Computed values

Cu$_6$SnWSe$_8$ (F$\bar{4}$3m) by HSE06 → calculated smallest direct gap 1.117 eV
Cd2SeTe (P-4m2), +1% uniaxial strain along [100] by PBEsol → calculated smallest direct gap 0.386 eV
o-hafnium oxide (Pca2$_1$) by HSE06 → calculated smallest direct gap 6.328 eV, hole mass (harmonic mean over directions) 1.824 m_e [experiment: HfO2 (phase not stated): smallest direct gap 5.9 eV]
BaB$_6$ (barium hexaboride) (Pm$\bar{3}$m) by revPBE0 → calculated smallest direct gap 1.167 eV
ordered InP$_{0.8}$Sb$_{0.2}$ (I$\bar{4}$m2), -1.5% uniaxial strain along [001] by PBE0 → calculated smallest direct gap 1.369 eV
C$_4$H$_4$Br$_2$HgN$_2$ (C2/c) by DD-PBE0 → calculated smallest direct gap 4.068 eV
Cs3RbOI2 (Immm), -1% biaxial strain in the (001) plane by PBE0 → calculated smallest direct gap 2.654 eV
C20H10Cl8O4 (P-1) by LDA → calculated smallest direct gap 2.013 eV
Ba$_5$N$_2$SeS (Cm) by HSE06 → calculated smallest direct gap 1.534 eV
B1 aluminum nitride by PBEsol → calculated smallest direct gap 5.665 eV [experiment: AlN (F-43m): smallest direct gap 5.93 eV (film, spectroscopic ellipsometry)]
XeC$_2$O$_4$F$_2$ (C2/m), -1.5% biaxial strain in the (100) plane by r2SCAN+D3(BJ) → calculated smallest direct gap 3.900 eV
MgCdSTe (R3m) by N12-SX → calculated smallest direct gap 1.279 eV
Cd$_5$Be$_3$S$_7$Te (Cm) by HSE06 → calculated smallest direct gap 2.361 eV
YGaN$_2$ (C2/m), on the lattice of YInN2 by TASK → calculated smallest direct gap 1.521 eV
ordered Mg$_{0.5}$Cd$_{0.5}$Cl (C2/m) by rVV10 → calculated smallest direct gap 1.190 eV
RuAsSe (P2$_1$/c), on the lattice of FeAsSe by GLLB-SC → calculated smallest direct gap 1.504 eV